DFT results

Crystal	Space group	Case	Functional	Remark	Volume [Å³ per atom]	lab value
Pb2TiMoO6	Fm-3m, cubic	-	PET-OMat-S (machine-learned potential)	-	13.0	-
MnCo3	P4/mmm, tetragonal	-	PET-OMat-S (machine-learned potential)	-	11.4	-
GeSi5N8	Pm, monoclinic	-	PET-OMat-S (machine-learned potential)	-	10.9	-
ZnSnSb2	I-42d	-0.8% uniaxial strain along [001]	DFT (PBEsol)	-	31.0	-
WMo	Cmme	-	MACE-MPA-0 (machine-learned potential)	-	15.9	-
titanium	Fm-3m, cubic	-	AM05	-	16.7	Ti (P63/mmc): volume = 17.66 Å³/atom (diffraction)
BaCo2CN	Fmmm	+3% biaxial strain in the (001) plane	DFT (PBE)	-	18.1	-
Zr3Si3N8	R3	-1% uniaxial strain along [0001]	MACE-MPA-0+D3(BJ) (machine-learned potential)	-	11.5	-
Al3AgSn	Cm	at 10 GPa	SevenNet-l3i5 (machine-learned potential)	doubtful	17.3	-
half-Heusler TiPtSn	-	-	DFT-LDA	-	19.1	volume = 19.48 Å³/atom (diffraction)
Cu3PS3	R3c, rhombohedral	-	DFT (PBEsol)	-	16.7	-
ZrGe2O6	C222, orthorhombic	-	SevenNet-0 (machine-learned potential)	-	19.9	-
HfZr2TiN4	Pmm2, orthorhombic	-	SevenNet-l3i5 (machine-learned potential)	-	11.5	-
Al2NP	R3m, rhombohedral	under uniaxial strain of -1% in the [1-100] direction	PBE+D3	-	15.1	-
TaNbCo6	P-6m2, hexagonal	under uniaxial strain of +0.75% in the [11-20] direction	PET-OMat-S (machine-learned potential)	-	12.1	-
LiAsCr4O8	I-4m2, tetragonal	-	DFT (PBEsol)	-	10.4	-